Co3CdN [Pm-3m, #221] by DFT (r2SCAN) -> mean atomic volume 11 A^3/atom [experiment: volume 11.34 Å³/atom (diffraction)]
Zn2BeO3 [Imm2] by r²SCAN+rVV10 -> mean atomic volume 10 A^3/atom
Nb3B4 [Immm, #71], no spin by DFT (r2SCAN) -> mean atomic volume 10 A^3/atom [experiment: Nb3B4 (Immm): volume 10.97 Å³/atom (diffraction)]
Ag6SiO4(SO4) [I4_1/amd, #141], (213) face by DFT (r2SCAN) -> surface energy γ 0.6 J m-2
Zn2Sn2As3P [C2], (110) surface by DFT (r2SCAN) (remark: may be polar) -> surface energy γ 0.8 J m-2
Lu3Co2Si3(011) surface [Cmcm, #63] by DFT (r2SCAN) -> WF 3.2 eV
CrB-type ScSi, point defect O_i by DFT (r2SCAN) -> O–host binding energy for a single guest atom 3.67 eV, relaxation volume of one O interstitial 6.1 Å3, ΔM_tot of the cell on adding one O atom 0.00 μB
Cd4ZnTe5 [I-4] by r²SCAN+rVV10, averaged at 300 K -> mean hole effective mass m_h* 0.58 m0
Bi7NbAs8S24 [P1, #1] by r²SCAN+rVV10 -> mean atomic volume 24 A^3/atom
Sr8Rh5 [Pm-3m, #221] by DFT (r2SCAN) -> magnetic moment 0.0 μ_B/atom
Hf7Pd16AgSn8 [Fm-3m, #225] by DFT (r2SCAN) -> mean atomic volume 18 A^3/atom
elpasolite Cs2NaSmF6 by hybrid DFT (HSE06) (remark: 4f levels left out) -> calculated energy gap 9.1 eV
chalcopyrite LiInSe2 [I-42d, #122] by hybrid DFT (HSE06) -> calculated lowest direct bandgap 2.57 eV [experiment: LiInSe2 (Pna21): band gap 2.85 eV]
ScVO3 [Ibca, #73], gap: HSE06, wavelength: 589, thickness: 500 by an independent-particle absorption spectrum (r²SCAN+U, shifted to HSE06's gap) -> calculated offset of the absorption edge above E_g 0.23 eV, refractive index at 589 nm 2.16, Δn at 589 nm 0.086
MgSb2O6 [P42/mnm] by r²SCAN+U+rVV10 -> G 107 GPa, Young's modulus 272 GPa
NiGe64 [R-3m, #166], point defect Li_i by DFT (r2SCAN) -> Li–host binding energy for a single guest atom -0.12 eV, single-Li insertion potential -0.12 V, relaxation volume of one Li interstitial 14.8 Å3, ΔM_tot of the cell on adding one Li atom 0.00 μB
modderite (CoAs) by DFT-PBEsol -> ρ_calc 8.65 g/cc, E_compound − E_competing phases -71 meV/atom, density of states at the Fermi level 0.63 per eV per atom [experiment: density 8.22 g/cm³ (orthorhombic, 298 K)]
Sc2Se3 [Fddd, #70] by r²SCAN+rVV10 -> ρ_calc 4.55 g/cc, E_compound − E_competing phases -99 meV/atom, cohesive energy of the solid 5.28 eV atom⁻¹ [experiment: density 4.55 g/cm³ (Sc2S3 type, orthorhombic, 298 K), cohesive energy 4.91 eV per atom (heats of formation)]
BiScTe3 [P2/m, #10] by rev-vdW-DF2 -> ΔE_f -0.7 eV atom⁻¹
ScAgAl5(112) surface [P4/mmm, #123] by DFT (r2SCAN) -> WF 4.5 eV
B3 BeTe by hybrid DFT (HSE06) -> calculated lowest direct bandgap 4.47 eV, calculated E_g (with SOC) 2.35 eV, ρ_calc 5.07 g/cc, E_compound − E_competing phases -500 meV/atom [experiment: smallest direct gap 4.2 eV, band gap 2.8 eV (zinc blende, 300 K, indirect, optical reflection), density 5.09 g/cm³ (zincblende, calculated (X-ray) density)]
Ir2Pt [P-3m1, #164] by DFT (r2SCAN) -> ΔE_f 0.0 eV atom⁻¹
KTP-type AgTiO(PO4) by DFT (r2SCAN) -> magnetic moment 0.0 μ_B/atom
CsFe(SO4)2 [P-3, #147] by r²SCAN+U -> bulk modulus 29 GPa